Computed values

According to revTPSS, a neutral O monovacancy ($\mathrm{V_{O}}$) (site 2 of 4) in monoclinic HfO$_{8}$Ti$_{2}$Zr (space group P2) (24-atom cell, from the pure elements) (remark: doubtful: it includes the strain energy of another functional's geometry) has an energy of formation of 5.7 eV. At the WC level, the (0 1 0) monoclinic ordered Sb$_{2}$Se$_{1.5}$Te$_{1.5}$ surface (space group C2/m) (4.2 Å film) shows an electron affinity χ of 3.5 eV. At the PBEsol level, the (100) surface of Cr3Fe4 (space group C2/m) (8.3 Å film) (remark: doubtful) shows an electronic DOS in a window of about ±0.2 eV centered on the Fermi energy of 1.255 states/eV per atom, a spin polarisation in the vicinity of the Fermi level of 16.04 % and a largest single-site spin moment (m$_{max}$) of 2.761 Bohr magnetons. According to revPBE, a neutral C monovacancy ($\mathrm{V_{C}}$) (next to 4 Hf and 2 Zr) in tetragonal ordered Hf$_{0.5}$Zr$_{0.5}$C (space group P4/mmm) (32-atom cell) has an electronic DOS in a window of about ±0.4 eV centered on the Fermi energy of 0.204 states/eV per atom. According to HSE06, a nanosheet of HSi$_{4}$ (with Br for the outermost H) has a calculated band gap of 1.2 eV. At the PBEsol level, the (0 0 1) α-cristobalite silicon dioxide surface (7.0 Å film) shows a calculated min. direct gap of 3.577 eV. When bulk SiO2 (P42/mnm) is measured, the optical gap is 8.75 eV (single crystal, 290 K, optical absorption threshold). At the PBE level, AlB2-type TaB2 (space group P6/mmm) shows an electronic DOS in a window of about ±0.4 eV centered on the Fermi energy of 0.315 states/eV per atom. At the PET-OMAD-S (machine-learned potential) level, orthorhombic CHfN$_{3}$Zr$_{3}$ (space group Amm2) shows a cell volume per atom of 12 Å^3/atom. At the PBE0@PBE level, a nanosheet of rhombohedral BiS$_{4}$SbSn (space group R3m) (2 layers) shows a calculated min. direct gap of 1.577 eV. According to PBE+D3(BJ), a neutral Ga monovacancy ($\mathrm{V_{Ga}}$) in monoclinic GaNbS$_{2}$Se$_{2}$ (space group Pm) (24-atom cell) has a total magnetic moment per cell of 0.999 Bohr magnetons and a largest single-site spin moment (m$_{max}$) of 0.175 Bohr magnetons. According to PBE, a neutral Cu interstitial in galena (PbS) (space group Fm-3m) (32-atom cell) has a displacement d$_{max}$ of the most displaced host atom of 0.309 Å. At the PET-OMAD-S (machine-learned potential) level, rhombohedral ordered PbS$_{0.5}$Se$_{0.5}$ (space group R-3m) shows a cell volume per atom of 27 Å^3/atom.